Calculated properties

- PtSeSO₈ (Cm), +0.8% biaxial strain in the (010) plane: PET-OMat-S+D3(BJ) (machine-learned potential) energy relative to the unstrained cell 0.251 meV/atom, mean in-plane stress, positive in tension 0.332 GPa
- tetragonal scheelite bismuth vanadate, -1% biaxial strain in the (001) plane: r2SCAN meta-GGA volume 12.6 Å³ per atom; vs experiment: unstrained BiVO4 (Pbcn): volume = 13.51 Å³/atom (diffraction)
- calcium orthogermanate (Ca₂GeO₄) (Pbam), on the lattice of Ca2SnO4: DD-RSH-CAM calculated band gap 5.55 eV
- SrSbH (R3m): rMGGAC hole mass (harmonic mean over directions) 0.291 m_e
- Ir₃Ge (I4/mcm): DFT-LDA (remark: doubtful: it includes the strain energy of another functional's geometry) formation energy -0.07 eV per atom
- Rb2TaNbS6 (Imm2): HSE06 hybrid DFT (remark: doubtful: it includes the strain energy of another functional's geometry) energy of mixing from RbNbS3 and RbTaS3 in the Amm2 structure -58.21 meV/atom
- Cu₆MoNb (P4/mmm), on the lattice of NbMoAl6: GGA-PBEsol density of states within about 0.2 eV of the Fermi level 1.133 states/eV per atom, spin polarisation near the Fermi level 13.80 %, largest spin moment on one atom 1.121 μB
- strontium scandate (SrSc₂O₄) (P2₁/m): HSE06 hybrid DFT calculated band gap 5.69 eV